DFT results

- orthorhombic AlHf2Ta(010) slab in Cmcm: DFT (r2SCAN) E_surf 2.19 J m⁻²
- monoclinic AlO6RhSr2(010) slab in Cm: DFT (r2SCAN) E_surf 1.13 J m⁻²
- triclinic MnO5SiTi in P-1: r2SCAN+U mass density 3.81 g/cc, energy above the lowest-energy combination of other phases 25 meV per atom
- tetragonal Fe8S10Tl5 in I4/m: DFT (r2SCAN) formation energy from the elements -0.54 eV/atom
- kesterite Cu2GeS4Zn in I-4: DFT (r2SCAN) formation energy from the elements -0.57 eV/atom
- rhombohedral GaO6Rh3 in R3: DFT (r2SCAN) net magnetic moment μ 0.00 μB per atom
- tetragonal As2Ge7Zn in I-4m2: DFT (r2SCAN) bulk modulus K 70 GPa
- Sb4TeSe5 in R3m: hybrid DFT (HSE06) calculated energy band gap 0.25 eV
- orthorhombic SiTc5Y in Amm2: DFT (r2SCAN) rigidity modulus 41 GPa, Young's modulus (Y) 113 GPa
- (SF3)(BF4) in Pnma, (101) surface: r2SCAN+rVV10 E_surf 0.13 J m⁻²
- Pd8AuGe2 in C2/m: DFT (r2SCAN) mass density 11.78 g/cc, energy above the lowest-energy combination of other phases 24 meV per atom, cohesive energy Ec 4.32 eV/atom, N(EF) 0.36 per eV per atom
- orthorhombic BaS4SnZn in Ama2: r2SCAN+rVV10 atomic volume 26.6 A^3/atom [experiment: BaS4SnZn (Fdd2): volume 26.78 Å³/atom (diffraction)]
- orthorhombic BeSi3V2(010) slab in C2221: DFT (r2SCAN) work function φ 3.49 eV
- tetragonal AuCuSiTe4Zn in I-4: perturbation theory (r2SCAN) high-frequency dielectric constant ε∞ used in the AMSET calculation 12.2
- tetragonal HgSnTe4Zn in I-4, temperature: 600, bands: hse06, carriers: electrons, doping: 19: phonons at Γ and the response to a field (r2SCAN+rVV10) static dielectric constant used in AMSET 14.2, effective polar optical phonon energy 13 meV
- Cu4B4TeSe7 in P1: hybrid DFT (HSE06) (remark: without LO-TO splitting) highest-frequency Γ mode without LO–TO splitting 643 cm^-1
- trigonal O5Si12Y4 in P-3m1: hybrid DFT (HSE06) calculated energy band gap 1.28 eV
- monoclinic B2Be2O5 in C2: hybrid DFT (HSE06) calculated energy band gap 8.50 eV
- cubic MgTe(110) slab in Fm-3m: DFT (r2SCAN) E_surf 0.40 J m⁻²
- K2MgSiO4 in Pca21: r2SCAN+rVV10 rigidity modulus 33 GPa, Young's modulus (Y) 86 GPa
- marcasite-type RuP2 in Pnnm: hybrid DFT (HSE06) calculated energy band gap 1.05 eV [experiment: band gap 1.0 eV (powder, 300 K, handbook value)]
- rhombohedral ClCsF2 in R-3m: hybrid DFT (HSE06) calculated energy band gap 5.47 eV
- orthorhombic ordered Mg0.5Cd0.5As2(100) slab in F222: r2SCAN+rVV10 (remark: may be polar) E_surf 1.02 J m⁻²
- monoclinic BNSe2Sn2 in P21: r2SCAN+rVV10 net magnetic moment μ 0.00 μB per atom